Computed values

At the r²SCAN+U level, triclinic Cr₈NiCu₇O₃₂ [P-1, triclinic] shows a volume per atom of 11.7 Å³/atom.
At the r²SCAN level, CaNi2Ge [P63/mmc] shows a volume per atom of 17.4 Å³/atom.
At the r²SCAN+U level, triclinic Mn₃Li₂F₈ [P-1, triclinic] shows a volume per atom of 11.7 Å³/atom.
According to HSE06+D3, BaSn2Cl6 [P21/c] has a volume per atom of 27.2 Å³/atom.
According to r²SCAN, monoclinic WAl₁₂Sr₇O₂₄Se₂ [Cm, monoclinic] has a volume per atom of 17.4 Å³/atom.
At the r²SCAN level, Sr3Zn3Al2 [Cmcm] shows a volume per atom of 26.0 Å³/atom.
At the r²SCAN level, RuAs [Pnma] shows a volume per atom of 15.2 Å³/atom.
At the r²SCAN level, monoclinic Zr₉C₄O₂ [C2/m, monoclinic] shows a volume per atom of 15.2 Å³/atom.
According to r²SCAN, perovskite-type VCdO₃ has a volume per atom of 10.6 Å³/atom.
At the r²SCAN+rVV10 level, monoclinic YS₂H₂Cl [P2₁/m, monoclinic] shows a volume per atom of 18.3 Å³/atom.
As measured, Bi2S3 (Pnma) has a volume of 24.91 Å³/atom (diffraction). According to HSE06+D3, orthorhombic Bi₂S₃ (bismuth sulfide) [Pnma, orthorhombic] has a volume per atom of 23.6 Å³/atom.
At the r²SCAN level, orthorhombic AgTe₅ [Cmcm, orthorhombic] shows a volume per atom of 30.0 Å³/atom.
According to r²SCAN, RbSc3S4 [P63/mmc] has a volume per atom of 20.8 Å³/atom.
According to HSE06, monoclinic In₁₂BiSb₃O₂₈ [C2/m, monoclinic] has a volume per atom of 12.2 Å³/atom.
According to HSE06, monoclinic InAsTe₃ [P2₁/m, monoclinic] has a volume per atom of 38.2 Å³/atom.
According to HSE06+D3, orthorhombic ZnPb₂₃O₂₄ [Amm2, orthorhombic] has a volume per atom of 19.0 Å³/atom.
At the HSE06 level, monoclinic Zn₂Si₂AsP₃ [C2, monoclinic] shows a volume per atom of 19.7 Å³/atom.
Measurements on ZnLa2BaS5 (I4/mcm) find a volume of 24.20 Å³/atom (diffraction). At the r²SCAN level, tetragonal ZnLa₂BaS₅ [I4/mcm, tetragonal] shows a volume per atom of 24.3 Å³/atom.
At the r²SCAN level, tetragonal Pt₅MgAs [P4/mmm, tetragonal] shows a volume per atom of 15.8 Å³/atom.
At the r²SCAN level, monoclinic Er₃Tb₂Ge₄ [P2₁/c, monoclinic] shows a volume per atom of 23.6 Å³/atom.
According to r²SCAN+U, double perovskite TaCrSr₂O₆ has a volume per atom of 12.3 Å³/atom.
According to HSE06, ZnInAsTe [R3m] has a volume per atom of 28.8 Å³/atom.
At the r²SCAN+rVV10 level, tetragonal ZnCdTe₂ [I-42d, tetragonal] shows a volume per atom of 31.4 Å³/atom.
At the r²SCAN level, rhombohedral MoV₃O₆ [R32, rhombohedral] shows a volume per atom of 10.2 Å³/atom.
According to r²SCAN, MnAlSi [I4mm] has a volume per atom of 11.9 Å³/atom.
According to r²SCAN, cubic BiAuBa₂ [Fm-3m, cubic] has a volume per atom of 36.4 Å³/atom.
Measurements on Nb4Ba5O15 (P-3m1) find a volume of 14.28 Å³/atom (298 K, diffraction). At the r²SCAN+rVV10 level, trigonal Nb₄Ba₅O₁₅ [P-3m1, trigonal] shows a volume per atom of 14.2 Å³/atom.
At the HSE06 level, Ba2Bi2O5 [P21/c] shows a volume per atom of 19.1 Å³/atom.
At the r²SCAN+rVV10 level, HfNb2C2 [Immm] shows a volume per atom of 13.8 Å³/atom.
According to HSE06, cubic Cd₃HgSe₄ [P-43m, cubic] has a volume per atom of 29.1 Å³/atom.
According to r²SCAN, hexagonal Ti₃₅Mg [P-6m2, hexagonal] has a volume per atom of 17.4 Å³/atom.
At the HSE06 level, orthorhombic Cd₇CaO₈ [Fmm2, orthorhombic] shows a volume per atom of 15.4 Å³/atom.